Ca₃Ga₆LiRu₂ (R3m) was studied in DFT-PBEsol, where its aggregate compressional wave velocity VP equals 5.069 km/s, its aggregate shear-wave velocity VS equals 2.889 km/s and its Debye temperature ΘD from the average sound velocity equals 365.6 K.

CdMg₃O₄ (Pmmm) was studied in DFT-PBEsol, where its enthalpy of formation equals -2.27 eV atom⁻¹.

Li₃Zn (Fm3̄m) was studied in r²SCAN+D3(BJ)-ATM, where its volume per atom equals 15.8 Å³/atom.

Within PET-MAD-S 1.6 (machine-learned potential), Ru₃Sc₂Ta (P4/mmm) is found to have an enthalpy of formation of -0.68 eV atom⁻¹.

AlCoRu (Cmcm) was studied in DFT-PBEsol, where its computed bandgap equals 0.00 eV.

Within DFT-r2SCAN, CsLi2P (R-3m) is found to have a volume per atom of 25.5 Å³/atom.

wurtzite InP (P63mc) (-2.4% uniaxial strain along [11-20]) was studied in DFT-HSE06, where its a-axis length equals 4.169 Å, its c lattice constant equals 6.861 Å, its mass density equals 4.768 g/cc, its avg. NN distance rNN equals 2.538 Å, its minimum first-shell coordination distance d_min of In equals 2.538 Å and its distance from In to its farthest first-shell neighbor equals 2.558 Å. As measured, InP (P63mc) has a = 4.142, c = 6.801 Å (nanostructure, X-ray diffraction). As measured, unstrained InP (F-43m) has a density of 4.787 g/cm³ (300 K).

Hf₂Sn (P6₃/mmc) was studied in PET-OMat-S (machine-learned potential), where its enthalpy of formation equals -0.28 eV atom⁻¹.